PBEsol+SOC run on SmNiSi in I4_1md finished: electronic DOS in a window of about ±0.2 eV centered on the Fermi energy = 3.582 states/eV per atom, highest spin magnetic moment among all atomic sites = 5.271 μ_B, maximum on-site orbital magnetic moment (absolute value) = 2.170 μ_B
r²SCAN+D3(BJ) run on α-nitrogen (N), +2.25% shear strain between [001] and [110] (remark: doubtful) finished: direction-averaged hole mass m_h (harmonic mean) = 8.237 mₑ
optB88-vdW run on NbSn2Se6 in C2/m, at 1.5 GPa finished: electronic DOS in a window of about ±0.2 eV centered on the Fermi energy = 0.257 states/eV per atom
PET-MAD-S 1.6+D3(BJ) (machine-learned potential) run on C18H10Cl2O2S2 in P-1, -2.4% uniaxial strain along [100] finished: mean atomic volume = 11 Å³ per atom [measured: unstrained C18H10Cl2O2S2 (P-1): volume = 11.20 Å³/atom (130 K, diffraction)]
DFT-PBEsol run on Cu6PbWTe8 in F-43m finished: theoretical band gap = 0.0 eV
DFT-HSE06 run on Fe4Cd3Ge in P4/mmm (remark: doubtful: it relaxed to a cell whose proportions differ from the given one's by over 8%) finished: formation energy per atom = 0.2 eV per atom
HISS run on C6H8N2O2Se in P2_1/c, on the lattice of C6H8N2O2S (remark: doubtful) finished: direction-averaged hole mass m_h (harmonic mean) = 4.328 mₑ
DFT-PBEsol run on GaAlPAs in Pmm2, +1.5% biaxial strain in the (100) plane (remark: without LO-TO splitting) finished: top zone-centre optical mode = 404 cm-1